DFT results

SrAgOF (space group P4/nmm) / WC / mean atomic volume: 15.2 Å^3/atom
half-Heusler MgAuSn / PBE+D3(BJ) / mean atomic volume: 22.5 Å^3/atom; vs experiment: volume = 21.95 Å³/atom (diffraction)
PdNiTe₄ (space group P2/m) / PBE+D3(BJ) / mean atomic volume: 22.8 Å^3/atom
CdGeP₂ (cadmium germanium diphosphide) (space group P4̄m2), P = 2 GPa / MS2 / mean atomic volume: 22.0 Å^3/atom; vs experiment: CdGeP2 (I-42d) at ambient pressure: volume = 22.15 Å³/atom (diffraction)
Cu3AsSe4 (space group I-42m), +0.75% uniaxial strain along [001] / PET-OMat-S (machine-learned potential) / mean atomic volume: 22.1 Å^3/atom
Li₄TaCo₃O₈ (space group R3̄m), under uniaxial strain of -1.5% in the [0001] direction / CHGNet 0.3.0+D3(BJ) (machine-learned potential) / mean atomic volume: 9.0 Å^3/atom
Pb₃Zn₃STe₅ (space group P3m1) / PET-OMat-S+D3(BJ) (machine-learned potential) / mean atomic volume: 34.5 Å^3/atom
CaLaTi₂O₆ (space group Fm3̄m), P = 6 GPa / PBE / mean atomic volume: 11.7 Å^3/atom
YSc₂InN₄ (space group Pmm2), biaxially strained by +2% in the (001) plane / PBEsol / mean atomic volume: 12.7 Å^3/atom
Si₂CGe (space group Cm), biaxially strained by -2% in the (010) plane / PBEsol / mean atomic volume: 14.8 Å^3/atom
Ga₂PSb (space group R3m), biaxially strained by -3% in the (0001) plane / LDA / mean atomic volume: 22.6 Å^3/atom
BaZrSb₆ (space group C2/m), biaxially strained by -2.4% in the (001) plane / PBE / mean atomic volume: 31.7 Å^3/atom